Relaxed structures from a DFT study of GaP (F-43m) with Sc on 3.12% of the Ga sites (7.7×10²⁰ cm⁻³); periodic array of neutral dopants, at the undoped r2SCAN lattice

They can include metastable forms, forms that only their symmetry keeps from distorting, and reference structures, such as a clean host or a free molecule. Many lattices were held, and may come from another functional.

A doped cell (31 Ga, 32 P and 1 Sc atoms), relaxed in r2SCAN on the undoped crystal's lattice:
64
Lattice="10.904 0 0 0 10.904 0 0 0 10.904" pbc="T T T"
Sc 0.001 0.002 0.002
Ga 5.454 0.002 0.002
Ga 2.755 2.756 0.005
Ga 0.002 5.456 0.002
Ga 5.454 5.453 0.002
Ga 8.151 8.152 0.006
P 6.816 1.367 1.366
P 4.106 4.106 1.369
P 9.541 4.093 1.365
P 1.366 6.816 1.367
P 6.8 6.801 1.369
P 4.091 9.543 1.365
P 1.448 1.451 1.45
P 9.456 9.459 1.452
Ga 5.456 2.729 2.728
Ga 2.728 5.454 2.729
Ga 8.178 5.451 2.728
Ga 5.45 8.18 2.727
Ga 2.755 0.005 2.756
Ga 8.149 -0.001 2.757
Ga 0.002 2.756 2.756
Ga 10.902 8.152 2.756
P 4.107 1.368 4.106
P 9.541 1.365 4.092
P 1.367 4.106 4.106
P 6.815 4.092 4.092
P 4.09 6.817 4.091
P 9.538 6.8 4.105
P 1.365 9.542 4.092
P 6.799 9.537 4.106
Ga 0.001 0.003 5.454
Ga 5.454 0.002 5.454
Ga 2.728 2.728 5.453
Ga 8.177 2.727 5.452
Ga 0 5.454 5.454
Ga 5.454 5.456 5.455
Ga 2.727 8.179 5.452
Ga 8.18 8.18 5.454
P 1.366 1.367 6.815
P 6.801 1.368 6.802
P 4.09 4.091 6.815
P 9.537 4.106 6.8
P 1.368 6.8 6.8
P 6.818 6.819 6.818
P 4.106 9.539 6.8
P 9.543 9.541 6.816
Ga 2.756 0 8.15
Ga 8.153 0.004 8.152
Ga 5.45 2.727 8.178
Ga 10.902 2.756 8.151
Ga 2.728 5.452 8.179
Ga 8.18 5.455 8.179
Ga 0.007 8.152 8.153
Ga 5.455 8.18 8.18
P 4.091 1.366 9.542
P 9.457 1.452 9.458
P 1.364 4.093 9.542
P 6.799 4.107 9.537
P 4.107 6.8 9.538
P 9.541 6.816 9.542
P 1.451 9.458 9.459
P 6.816 9.542 9.542
Ga 8.15 2.758 10.903
Ga 2.757 8.15 10.902
